{"compound": "GaYN2", "space_group": "P3m1", "method": "DFT (PBEsol)", "remark": "doubtful", "static dielectric constant": 14}
{"compound": "PbIrPAs", "space_group": "P3m1", "method": "DFT (PBEsol)", "computed band gap [eV]": 0.0}
{"compound": "titanium", "space_group": "Fm3̄m", "method": "r2SCAN meta-GGA", "volume [Å³/atom]": 17, "experiment": "Ti (P63/mmc): volume = 17.66 Å³/atom (diffraction)"}
{"compound": "HfTi3Si4", "space_group": "Pm", "system": "+1% biaxial strain in the (001) plane, other dimensions held", "method": "PET-OMat-S (machine-learned potential)", "energy relative to the unstrained cell [meV/atom]": 3.368, "mean in-plane stress, positive in tension [GPa]": 3.398}
{"compound": "TaVO₅", "space_group": "Cmmm", "method": "revPBE", "density of states within about 0.4 eV of the Fermi level [states/eV per atom]": 0.150}
{"compound": "ScN", "space_group": "P63/mmc", "system": "+1.5% biaxial strain in the (0001) plane, other dimensions held", "method": "DFT-LDA", "energy relative to the unstrained cell [meV/atom]": 7.361, "mean in-plane stress, positive in tension [GPa]": 5.894}
{"compound": "VSn₂", "space_group": "P6₄22", "method": "PW91", "net magnetic moment [μB/atom]": 0.2}
{"compound": "NiBrI", "space_group": "R3m", "system": "-1.5% (0001) biaxial strain", "method": "MACE-MPA-0+D3(BJ) (machine-learned potential)", "volume [Å³/atom]": 25}
{"compound": "KSrNbTaO₆", "space_group": "F4̄3m", "method": "MACE-MPA-0 (machine-learned potential)", "remark": "without LO-TO splitting", "highest zone-center phonon frequency [cm-1]": 743}
{"compound": "LuNbS₄", "space_group": "I4̄m2", "method": "DFT (PBEsol)", "formation energy [eV/atom]": -1.2}
{"compound": "LiAuRe₂O₈", "space_group": "I4̄", "method": "HSE06 hybrid DFT", "computed smallest direct gap [eV]": 2.305}
{"compound": "Ag₂Hg", "space_group": "P6/mmm", "method": "r2SCAN meta-GGA", "remark": "doubtful: it includes the strain energy of another functional's geometry", "formation energy [eV/atom]": 0.1}
{"compound": "GeSiN₂O", "space_group": "Cm", "system": "-0.5% (001) biaxial strain", "method": "DFT-LDA", "mean electron effective mass [m_e]": 0.46}
{"compound": "Cu", "space_group": "Fm-3m", "method": "WC", "density of states within about 0.2 eV of the Fermi level [states/eV per atom]": 0.300, "mean Fermi velocity [10⁵ m/s]": 10.87, "Drude plasma energy (mean over directions) [eV]": 9.043, "resistivity times mean free path, ρλ (mean over directions) [10⁻¹⁶ Ω m²]": 6.574, "experiment": "plasma energy = 9 eV (approximate, Drude plasma energy)"}
{"compound": "HfNbO₄", "space_group": "I4̄m2", "method": "r2SCAN meta-GGA", "remark": "doubtful: it includes the strain energy of another functional's geometry", "formation energy [eV/atom]": -3.3}
{"compound": "Na₂CrOF₄", "space_group": "Cmcm", "method": "PBE+U", "volume [Å³/atom]": 15}
{"compound": "AuCuNiSn", "space_group": "Pmn2₁", "method": "DFT (PBE)", "volume [Å³/atom]": 16}
{"compound": "Ti₂VC₃", "space_group": "Immm", "system": "-0.5% (100) biaxial strain", "method": "DFT (PBEsol)", "volume [Å³/atom]": 9}
{"compound": "ordered Ga₀.₅Al₀.₅As", "space_group": "P3m1", "method": "PET-MAD-S 1.6 (machine-learned potential)", "volume [Å³/atom]": 23}
{"compound": "CsW₃O₉", "space_group": "P6/mmm", "system": "+0.5% [0001] uniaxial strain", "method": "DFT (PBEsol)", "density of states within about 0.4 eV of the Fermi level [states/eV per atom]": 0.121, "energy relative to the unstrained cell [meV/atom]": 0.517, "uniaxial stress, positive in tension [GPa]": 2.743}
{"compound": "ordered Sn₀.₇₅Ge₀.₂₅O₂", "space_group": "Cmmm", "method": "DFT (PBE)", "computed band gap [eV]": 0.6}
{"compound": "titanium disulfide", "space_group": "P3̄m1", "system": "+3% (0001) biaxial strain", "method": "GFN1-xTB (tight binding)", "remark": "doubtful: it relaxed to a cell whose proportions differ from the given one's by over 8%", "density of states within about 0.2 eV of the Fermi level [states/eV per atom]": 0.474, "mean Fermi velocity [10⁵ m/s]": 0.967, "energy relative to the unstrained cell [meV/atom]": 11.97, "mean in-plane stress, positive in tension [GPa]": 3.368}
{"compound": "Cr₂PtSe₂Te₄", "space_group": "P3m1", "system": "+3% biaxial strain parallel to (0001), zero out-of-plane strain", "method": "rev-vdW-DF2", "computed band gap [eV]": 0.0}
{"compound": "CoNiCuAl₃", "space_group": "Amm2", "method": "optB88-vdW", "density of states within about 0.2 eV of the Fermi level [states/eV per atom]": 0.421}